{"formula": "Ba2CuSb", "sg": "Fm-3m", "xc": "r2SCAN+rVV10", "bulk elastic modulus [GPa]": 33}
{"formula": "Li2Mn2GaTe5", "sg": "P1", "case": "(201) surface", "xc": "r2SCAN", "E_surf [J/m^2]": 0.36}
{"formula": "Cu2SnO5", "sg": "P21/c", "xc": "r2SCAN+rVV10", "formation energy [eV/atom]": -1.09}
{"formula": "NiP (nickel monophosphide)", "sg": "Cmc21", "case": "reaction: uptake_S", "xc": "the RPA on a reaction (on r2SCAN's orbitals)", "energy released on reaction with solid S (RPA) [eV per S atom]": 0.50}
{"formula": "Ca2HfOS3", "sg": "Pnnm", "case": "no spin", "xc": "r2SCAN", "mass density [g/cm³]": 3.99, "atomization energy per atom [eV/atom]": 5.58}
{"formula": "VW4Si3", "sg": "I4/mcm", "xc": "r2SCAN", "computed band-gap energy [eV]": 0.00}
{"formula": "BaSnNbN3", "sg": "Cc", "xc": "r2SCAN", "formation energy [eV/atom]": -0.77}
{"formula": "MgMo2N4", "sg": "P63/mmc", "xc": "r2SCAN", "computed band-gap energy [eV]": 1.21}
{"formula": "La2NiTcO6", "sg": "P21/c", "case": "double counting: following, bands: r2scan, kelvin: 600", "xc": "r2SCAN+DMFT at 600 K", "minimum of the magnetic-ion character at the VBM and at the CBM (DMFT, 0 if gapless or if the gap is set by a wide band) [%]": 61}
{"formula": "Ta4Ge", "sg": "I-4", "xc": "r2SCAN", "magnetic moment per atom [μ_B/atom]": 0.00}
{"formula": "Cu3ZnTe4", "sg": "I-42m", "xc": "r2SCAN+rVV10", "magnetic moment per atom [μ_B/atom]": 0.00}
{"formula": "SrCa2In2N4", "sg": "Cmmm", "xc": "r2SCAN", "V/N [Å3/atom]": 17.3}
{"formula": "Au3IrOF4", "sg": "P-1", "xc": "r2SCAN+rVV10", "formation energy [eV/atom]": -0.94}
{"formula": "CdMn2UO6", "sg": "R3", "xc": "r2SCAN+U", "computed band-gap energy [eV]": 1.03}
{"formula": "FeRhO3", "sg": "R3m", "xc": "r2SCAN+U", "magnetic moment per atom [μ_B/atom]": 0.00}
{"formula": "BiGa2O5", "sg": "Pnnm", "xc": "r2SCAN+rVV10", "V/N [Å3/atom]": 11.4}
{"formula": "Hf3Co4Pd2In3", "sg": "I4/mmm", "case": "(100) surface", "xc": "r2SCAN", "workfunction [eV]": 4.32}
{"formula": "YCr", "sg": "Pbcm", "xc": "r2SCAN", "mass density [g/cm³]": 4.97, "energy relative to competing phases [meV atom⁻¹]": 54, "atomization energy per atom [eV/atom]": 3.75, "DOS(E_F) [per eV per atom]": 0.55}
{"formula": "Hf6CrMn3Ga2N2", "sg": "Imma", "xc": "r2SCAN", "remark": "the magnetic order is undecided", "largest local moment [μ_B]": 3.23, "magnetisation μ_0M [T]": 0.00, "unsigned degree of spin polarisation at E_F [%]": 0.00}
{"formula": "Li2Pt5Al", "sg": "Pbam", "xc": "r2SCAN", "formation energy [eV/atom]": -0.70}
{"formula": "PbMgCd4O2(OH)6F4", "sg": "Pm", "xc": "r2SCAN+rVV10", "bulk elastic modulus [GPa]": 95}
{"formula": "Hf3N4 (hafnium(IV) nitride)", "sg": "Pnma", "xc": "r2SCAN", "V/N [Å3/atom]": 11.9, "expt.": "Hf3N4 (I-43d): volume = 10.75 Å³/atom (diffraction)"}
{"formula": "Tm5ZrMnCo9Si2", "sg": "P3m1", "xc": "r2SCAN", "formation energy [eV/atom]": -0.34}
{"formula": "Al3VO7", "sg": "C2", "xc": "r2SCAN", "formation energy [eV/atom]": -3.01}